DFT results

According to HSE06 hybrid DFT, ordered HgSe0.8Te0.2 in Cm (same cell size and shape as Cd5Se4Te) (remark: doubtful: the step to a band edge, which was taken from another method's bands, may not hold here) has a calculated band gap of 0.00 eV.

According to DFT-LDA, ordered Hf0.2Zr0.8O2 in I4/m (+1.5% (100) biaxial strain) has a calculated band gap of 3.03 eV.

According to HSE06 hybrid DFT, ZrTiO4 in Cmmm has a calculated band gap of 3.63 eV. In experiments on ZrTiO4 (alloy, Pbcn), the band gap is 3.65 eV (diffuse reflectance at room temperature).

At the HSEsol level, ordered GeS0.5Te0.25Se0.25 in Pm shows a calculated band gap of 1.15 eV.

According to GGA-PBEsol, LiMgZnMn3O8 in R3m (-1.5% (0001) biaxial strain) has a calculated band gap of 0.00 eV.

According to GW (G0W0@PBE), ordered GeS0.2Te0.8 in Cm ((001)-plane biaxial strain: +2.4%, cell clamped out of plane) has a calculated band gap of 0.61 eV.

At the RPBE level, hexagonal zinc telluride in P6_3mc shows a calculated band gap of 1.08 eV. Experiment gives ZnTe (P63mc) a band gap of 2.3 eV (nanostructure, micro-photoluminescence of single nanowires at room temperature).

According to GGA-PBE, TiTaGeSi3 in C2 (-2.4% (100) biaxial strain) has a calculated band gap of 0.00 eV.

At the GGA-PBE level, ordered BaZr0.5Hf0.5O3 in P4/mmm shows a calculated band gap of 3.28 eV.

According to GGA-PBE, ordered Sc0.5In0.5N in R-3m (+3.6% (0001) biaxial strain) has a calculated band gap of 1.77 eV.

According to GGA-PBEsol, intermetallic PtSn4 in Ccce ((001)-plane biaxial strain: +2%, cell clamped out of plane) has a calculated band gap of 0.00 eV. When unstrained PtSn4 (orthorhombic PtSn4 type, Ccce) is measured, the band gap is 0 eV (metallic, no gap).

At the GGA-PBEsol level, a nanosheet of HfPtZr2Te8 (hafnium platinum zirconium telluride) shows a calculated band gap of 0.00 eV.

According to HSE06@PBE, a nanosheet of ordered Sn0.5Ge0.5Se0.5Te0.5 has a calculated band gap of 1.04 eV.

According to HSE06@PBE, In2AlGaO6 in R3 (+2.25% shear strain between [1-100] and [0001]) has a calculated band gap of 3.76 eV.

At the DFT-LDA level, ZrCo6Ge6 (zirconium cobalt germanide) in P6/mmm (+0.8% (11-20) biaxial strain) shows a calculated band gap of 0.00 eV.

At the GW (G0W0@PBE) level, ordered In0.5Al0.5As0.5P0.5 in Pmm2 (+2% axial strain along [100] at fixed cross-section) shows a calculated band gap of 1.45 eV.